DFT results

At the r2SCAN meta-GGA level, Au2LaSrP2 (No. 164) shows a volume per atom of 23 Å³ per atom.
At the MACE-MPA-0 (machine-learned potential) level, Al4NSb3 (No. 121) (+1.5% uniaxial strain along [110]) shows a volume per atom of 24 Å³ per atom.
At the HISS+SOC level, Al5P2AsSb2 (No. 160) (-2% biaxial strain in the (0001) plane) shows a volume per atom of 23 Å³ per atom.
According to DFT-LDA, AlSc4Mg3 (No. 123) has a volume per atom of 21 Å³ per atom.
At the mBEEF level, magnesium pyroarsenate (No. 12) (at 15 GPa) shows a volume per atom of 11 Å³ per atom. In the lab, Mg2As2O7 (C2/m) at ambient pressure shows a volume of 11.77 Å³/atom (diffraction).
At the SCAN level, InNbHf2C (No. 123) shows a volume per atom of 17 Å³ per atom.
At the vdW-DF3-opt2 level, ZrSSe (No. 31) shows a volume per atom of 24 Å³ per atom.
According to PET-MAD-S 1.6+D3(BJ) (machine-learned potential), Cs2GeF2Cl4 (No. 139) has a volume per atom of 27 Å³ per atom.
At the SevenNet-l3i5 (machine-learned potential) level, NiCuNbMg (No. 216) shows a volume per atom of 14 Å³ per atom.
According to PET-OMat-S (machine-learned potential), Zn2MgO3 (No. 119) (-2% biaxial strain in the (001) plane) has a volume per atom of 12 Å³ per atom.
According to HSE06 hybrid DFT, WNbSi2 (P4mm) has a volume per atom of 15 Å³ per atom.
At the optPBE-vdW level, zinc-blende AlP (F-43m) (-1.5% biaxial strain in the (111) plane) shows a volume per atom of 21 Å³ per atom.
At the r2SCAN meta-GGA level, CuIrScMg (No. 216) shows a volume per atom of 16 Å³ per atom.
At the r2SCAN meta-GGA level, CaSrBa2Te4 (No. 10) shows a volume per atom of 39 Å³ per atom.
According to r2SCAN+D3(BJ)-ATM, LaTaO4 (C2/m) has a volume per atom of 17 Å³ per atom. Experiment gives LaTaO4 (Cmc21) a volume of 13.72 Å³/atom (diffraction).
According to MACE-MPA-0 (machine-learned potential), ZrTa2MoSi2 (Cm) has a volume per atom of 16 Å³ per atom.